Calculated properties

## Pb2ZrSnO6 (Amm2, No. 38), +1% (001) biaxial strain
MACE-MPA-0 (machine-learned potential) results
energy relative to the unstrained cell: 1.867 meV/atom
mean in-plane stress, positive in tension: 2.017 GPa

## Hg3S2Se (R3, No. 146)
GGA-PBEsol results
volume: 26.7 Å³/atom

## CuAu-ordered GaAlN2 (P-4m2)
WC results
remark: doubtful: it includes the strain energy of another functional's geometry
energy relative to the C2/m structure: -165.9 meV/atom

## Al7As4Sb3 (R3m, No. 160)
DFT-LDA results
hole mass (harmonic mean over directions): 0.273 m_e

## zinc-blende Si0.5Ge0.5
GGA-PBEsol results
bulk modulus: 81 GPa

## zirconium orthosilicate (F-43m, No. 216)
SCAN results
computed smallest direct gap: 5.379 eV

## TiCo2Al2 (I4mm, No. 107), [100] axis strained uniaxially by -2%
PET-OMAD-S (machine-learned potential) results
volume: 12.3 Å³/atom

## zinc-blende HfC (F-43m), -1.5% uniaxial strain along [001]
HSE06@PBE results
computed smallest direct gap: 0.919 eV

## black arsenic, [001] axis strained uniaxially by -1.5%
PBE+D3(BJ) results
volume: 21.5 Å³/atom
experiment: unstrained As (Cmce): volume = 22.43 Å³/atom (diffraction)

## ordered Sc0.25In0.25Al0.5N (I-4, No. 82)
PET-OMAD-S (machine-learned potential) results
remark: without LO-TO splitting
highest zone-center phonon: 666 cm-1

## Zn3Ge3P4Cl4 (Imm2, No. 44)
vdW-DF results
electron effective mass: 0.34 m_e

## GdFePt (Imma, No. 74), +1.2% (001) biaxial strain
PET-OMat-S (machine-learned potential) results
energy relative to the unstrained cell: 2.812 meV/atom
mean in-plane stress, positive in tension: 2.051 GPa

## NaAlO2 (R-3m)
GGA-PBE results
remark: without LO-TO splitting
highest zone-center phonon: 667 cm-1

## Li6ZnS4 (P63mc, No. 186)
r2SCAN+D3(BJ) results
hole mass (harmonic mean over directions): 0.734 m_e

## HfZr3O8 (I-42m), +1.5% uniaxial strain along [110], other dimensions held
GGA-PBEsol results
energy relative to the unstrained cell: 2.605 meV/atom
uniaxial stress, positive in tension: 5.447 GPa

## Ag2Co2AlGaO6 (Pmm2), spins ferromagnetic
r2SCAN meta-GGA results
magnetic moment: 0.50 μB/atom

## Ti3NbSi4 (Pmmm, No. 47)
r2SCAN meta-GGA results
computed band gap: 0.00 eV

## MgCuW2O8 (P2, No. 3)
GGA-PBEsol results
density: 7.461 g/cm³
mean distance to the nearest neighbour: 1.883 Å
lattice constant a: 4.646 Å
lattice constant b: 5.687 Å
lattice constant c: 4.916 Å
β of the conventional cell: 90.78 °

## α-tungsten diphosphide
GGA-PBE results
volume: 14.8 Å³/atom
experiment: volume = 14.60 Å³/atom (diffraction)

## ordered InTe0.25Se0.25S0.5 (Fmm2, No. 42)
SevenNet-0 (machine-learned potential) results
formation energy: -0.41 eV/atom

## ordered Hf0.8Zr0.2Se2 (P-3m1, No. 164), +2.4% (0001) biaxial strain
optB88-vdW results
electron effective mass: 0.56 m_e

## MgCuZnO3 (P3m1, No. 156)
GGA-PBEsol results
computed band gap: 0.00 eV

## cubic cesium silver antimony bromide, -1% (001) biaxial strain
PET-OMat-S (machine-learned potential) results
energy relative to the unstrained cell: 0.682 meV/atom
mean in-plane stress, positive in tension: -0.311 GPa

## NaTl-type LiCd (Fd-3m, No. 227)
GGA-PBEsol results
density of states within about 0.2 eV of the Fermi level: 0.325 states/eV per atom
mean Fermi velocity: 10.38 10⁵ m/s
shear modulus (Hill average): 18.01 GPa
Young's modulus (Hill average): 47.21 GPa
elastic constant C11: 49.38 GPa
elastic constant C12: 37.72 GPa